Formula  Space group  Case  experimental value  Theory  Calculated band gap Eg [eV]
HgPbZnCdS4  Cm  -  -  DD-RSH-CAM  2.28
Pb3ZnSe3Te  Pmm2  -  -  WC  0.26
Hf4TiPt3  Cmmm  -  -  PBEsol  0.00
PdNi2B  Cmcm  +1% biaxial strain in the (001) plane, other dimensions held  -  WC  0.00
C6H5PO3  P21/m  at 1 GPa  -  HSE06+D3  3.48
LiSr4TaNb2O12  I4/mmm  -  -  GW (G₀W₀@r2SCAN)  4.24
Nb3Mn8Zn  P3m1  -  -  SCAN+rVV10  0.00
Ga4SeS3  P1  -  -  revM06  3.85
BaHgGe  P63/mmc  on the lattice of BaHgSn  -  PBEsol+D3(BJ)  0.00
SnPt2S4Se2  P3m1  -  -  HSE06+D3  1.24
silver selenogallate  P-4m2  -  AgGaSe2 (chalcopyrite, I-42d): band gap 1.83 eV (300 K)  HSE06  0.89
monoclinic Y2O3  C2/m  +4.5% biaxial strain in the (010) plane, other dimensions held  unstrained Y2O3 (cubic, Ia-3): band gap 5.6 eV  TPSS  4.00
RhNiAg2Al4  Imm2  -  -  r2SCAN  0.00
Ba2MgMoO6  Fm-3m  -  band gap 2.7 eV (powder, diffuse reflectance)  HSE06  3.57
MgInSnPb  P4mm  -  -  r2SCAN  0.00
C10H2I2O2S2  P21/c  -  -  HSE12  1.99